With DFT (PBEsol), we obtain for D019 Mg$_{3}$Cd a volume per atom of 21.1 Å³ per atom.
With rVV10, we obtain for α-scandium a volume per atom of 24.3 Å³ per atom. Experiment gives it a volume of 25.00 Å³/atom (diffraction).
Calculations on lithium hydride (space group Fm-3m, no. 225) with PBE+D3 yield a volume per atom of 7.3 Å³ per atom. Experimentally, it has a volume of 8.16 Å³/atom (diffraction).
With r2SCAN meta-GGA, we obtain for antimony sulfide bromide (space group Pnma, no. 62) a volume per atom of 28.3 Å³ per atom. Experiment gives it a volume of 26.75 Å³/atom (diffraction).